DFT results

tetragonal In2CuAgSe4 (space group I-4), under 4 GPa by r2SCAN -> lowest zone-centre optic mode frequency (negative when imaginary) 27.14 cm^-1
trigonal Zn3Cd3S4Te2 (space group P3m1) by r2SCAN -> lowest zone-centre optic mode frequency (negative when imaginary) 23.47 cm^-1, isotropic average of the lattice thermal conductivity tensor at room temperature 5.965 W m-1 K-1, lattice thermal conductivity perpendicular to the c axis at room temperature 6.773 W m-1 K-1, average κL at room temperature (isotopically pure) 6.130 W m-1 K-1
rhombohedral SnRb4P2 (space group R-3m) by optB88-vdW -> lowest zone-centre optic mode frequency (negative when imaginary) -159.4 cm^-1
Ru2CuAl3 (space group P3m1) by PET-MAD-S 1.6 (machine-learned potential) -> lowest zone-centre optic mode frequency (negative when imaginary) 74.64 cm^-1
tetragonal Mg2SrH6 (space group P4/mmm) by r2SCAN -> lowest zone-centre optic mode frequency (negative when imaginary) 165.7 cm^-1, direction-averaged optical dielectric constant 3.409, long-wavelength refractive index n∞ averaged over polarisation directions 1.846
Ba3Y2S6 (space group I4/mmm) by PBEsol -> lowest zone-centre optic mode frequency (negative when imaginary) -26.85 cm^-1, direction-averaged optical dielectric constant 5.485, long-wavelength refractive index n∞ averaged over polarisation directions 2.342
rhombohedral HfHgCl6 (space group R-3) by PBEsol -> lowest zone-centre optic mode frequency (negative when imaginary) 40.21 cm^-1, direction-averaged optical dielectric constant 4.629, long-wavelength refractive index n∞ averaged over polarisation directions 2.151, birefringence n∥ − n⊥ relative to the optic axis 0.078
tetragonal AgCuZr (space group I4mm) by PET-OMAD-S (machine-learned potential) -> lowest zone-centre optic mode frequency (negative when imaginary) 152.1 cm^-1
elpasolite InNaCs2Cl6, in the Cs2AgInCl6 lattice by HSE06 -> lowest zone-centre optic mode frequency (negative when imaginary) 31.12 cm^-1
In3Ga3SSe5 (space group Cm), +1% biaxial strain in the (001) plane by rVV10 -> lowest zone-centre optic mode frequency (negative when imaginary) 42.10 cm^-1
Ag2CdPbTe4 (space group I-42m) by SevenNet-l3i5 (machine-learned potential) -> lowest zone-centre optic mode frequency (negative when imaginary) 26.98 cm^-1
Hf2Sn3S4Se6 (space group P3m1) by rVV10 -> lowest zone-centre optic mode frequency (negative when imaginary) 12.03 cm^-1
PdGeTe (space group Pmn21) by PET-MAD-S 1.6 (machine-learned potential) -> lowest zone-centre optic mode frequency (negative when imaginary) 81.76 cm^-1
LaCoP (space group I41md), +1.6% biaxial strain in the (001) plane by PET-OMat-S (machine-learned potential) -> lowest zone-centre optic mode frequency (negative when imaginary) 80.46 cm^-1
orthorhombic tridymite (SiO2) (space group C2221) by PBEsol -> lowest zone-centre optic mode frequency (negative when imaginary) 40.17 cm^-1, direction-averaged optical dielectric constant 2.227, long-wavelength refractive index n∞ averaged over polarisation directions 1.492; vs experiment: SiO2 (quartz, P3121): refractive index 1.553 (at 589.3 nm, 293 K); SiO2 (α-quartz, P3121): electronic permittivity 2.4
hexagonal Cu3Ir2Pt (space group P-6m2), (0001) in-plane biaxial strain of +2.25%, no out-of-plane cell relaxation by PBEsol -> lowest zone-centre optic mode frequency (negative when imaginary) 40.69 cm^-1
tetragonal Cu2BaO2 (space group I41/amd) by r2SCAN -> lowest zone-centre optic mode frequency (negative when imaginary) 50.01 cm^-1
tetragonal CdMgSeS (space group I41md) by r2SCAN -> lowest zone-centre optic mode frequency (negative when imaginary) 58.01 cm^-1
delafossite CuAlO2 (space group R-3m), +3% biaxial strain in the (10-10) plane, other dimensions held by PBEsol -> lowest zone-centre optic mode frequency (negative when imaginary) 154.4 cm^-1, direction-averaged optical dielectric constant 5.631, long-wavelength refractive index n∞ averaged over polarisation directions 2.373; vs experiment: unstrained CuAlO2 (R-3m): electronic permittivity 3.6 (single crystal, along c, refractive index from interference fringes)
A15 V3Sb by r2SCAN -> lowest zone-centre optic mode frequency (negative when imaginary) 108.7 cm^-1
tetragonal ZnNiLa2C (space group P4/mmm) by PBEsol -> lowest zone-centre optic mode frequency (negative when imaginary) 15.99 cm^-1
hexagonal ScRbO2 (space group P63/mmc), under 4.5 GPa by HSE06 -> lowest zone-centre optic mode frequency (negative when imaginary) 74.25 cm^-1
tetragonal ZnRhV (space group P4/nmm) by HSE06 -> lowest zone-centre optic mode frequency (negative when imaginary) 88.06 cm^-1
tetragonal AuCoPd2 (space group P4/mmm) by PBEsol -> lowest zone-centre optic mode frequency (negative when imaginary) 83.99 cm^-1